DFT results

When rhombohedral CsSbTe2 in R3m is calculated with PET-MAD-S 1.6 (machine-learned potential), the atomic volume is 40.1 A^3/atom.
We ran DFT-PBEsol on tetragonal CaC2 in I4/mmm ((110) biaxial strain, ε = -1.2%) and found that its static dielectric constant ε0 is 10.0.
When an isolated sheet of WSSe is calculated with DFT-r2SCAN (remark: doubtful), the electron affinity is 4.18 eV.
We ran DFT-HSE06 on orthorhombic MgCdZnHgSe4 in Pmm2 and found that its computed E_gap is 1.57 eV.
We ran PBEsol+DMFT on tetragonal Ti2InAl in P4/mmm ((100) biaxial strain, ε = -0.8%) and found that its computed E_gap is 0.00 eV.
When bcc Mo ((111) biaxial strain, ε = -0.75%) is calculated with AM05, the density of states N(E) averaged over approximately EF ± 0.2 eV is 0.607 states/eV per atom, the mean carrier speed at the Fermi energy is 8.117 10⁵ m/s, the energy relative to the unstrained structure is 2.530 meV atom⁻¹ and the direction-averaged in-plane stress σip (positive for tension) is -3.407 GPa.
When tetragonal Ga2BP2As in I-4m2 is calculated with DFT-r2SCAN, the atomic volume is 17.9 A^3/atom.
When tetragonal Au2AgSb in P4/mmm is calculated with WC (remark: doubtful: it includes the strain energy of another functional's geometry), the heat of formation is 0.01 eV per atom.
When monoclinic Mg2ZnHgSe4 in Cm (ε_[100] = +2%, uniaxial) is calculated with vdW-DF, the computed lowest direct bandgap is 1.227 eV.
When tetragonal CaInAlSe4 in I-4 ((100) biaxial strain, ε = +2%) is calculated with DFT-HSE06, the unit-cell parameter c is 9.692 Å, the density is 3.858 g cm⁻³, the avg. NN distance rNN is 2.491 Å, the shortest In–neighbor distance in the first coordination shell is 2.591 Å, the maximum first-shell In–neighbour separation r_max is 2.598 Å and the strain perpendicular to the (100) plane is -1.574 %.
Experimentally, unstrained Ni3Sn (P63/mmc) has a volume of 12.89 Å³/atom (diffraction). We ran MACE-MPA-0 (machine-learned potential) on D019 Ni3Sn (ε_[0001] = +2%, uniaxial) and found that its atomic volume is 13.0 A^3/atom.
When trigonal Al2CuGeO5 in P3m1 is calculated with r2SCAN+rVV10 (remark: doubtful: the cells may be in different spin or electronic states, so their differences needn't come from the stated change), the density of states N(E) averaged over approximately EF ± 0.2 eV is 0.391 states/eV per atom.
When monoclinic C6I2N4S2 in P2_1/c (at 6 gigapascals) is calculated with HISS+SOC, the computed E_gap is 0.80 eV.
When hexagonal SnC in P-6m2 is calculated with DFT-r2SCAN, the atomic volume is 14.5 A^3/atom.
We ran PET-MAD-S 1.6+D3(BJ) (machine-learned potential) on rhombohedral AsCl3 in R-3 (at 8 gigapascals) and found that its lowest optical phonon frequency at Γ (imaginary shown as negative) is 89.49 cm^-1.
When orthorhombic MnPtNi4 in Cmmm is calculated with AM05, the total magnetic moment per atom is 1.03 μB/atom.